[SevenNet-0 (machine-learned potential)] Ca2BiTaO6 (calcium bismuth tantalum oxide) (P4/mmm): volume = 15 Å³/atom
[SevenNet-0 (machine-learned potential)] TaVN2 (tantalum vanadium nitride) (P3m1): volume = 12 Å³/atom
[PET-OMat-S (machine-learned potential)] AlSc2N3 (aluminum scandium nitride) (P-3m1): volume = 11 Å³/atom
[MACE-MPA-0 (machine-learned potential)] Sr2MgReO6 (strontium magnesium rhenium oxide) (Fm-3m): volume = 13 Å³/atom; vs lab value: Sr2MgReO6 (I4/mmm): volume = 12.30 Å³/atom (diffraction)
[GGA-PBE] CsRb3I2Br2 (I4/mmm): volume = 51 Å³/atom
[PET-OMat-S (machine-learned potential)] ordered MgS0.5Se0.5 (P3m1): volume = 25 Å³/atom
[MACE-MPA-0 (machine-learned potential)] Ca2FeNbO6 (calcium iron niobium oxide) (P4/mmm): volume = 13 Å³/atom
[EAM (force field)] Ni-Ag-Cu compound NiAg2Cu4 (I4mm), -4.5% isotropic strain within the (001) plane: volume = 13 Å³/atom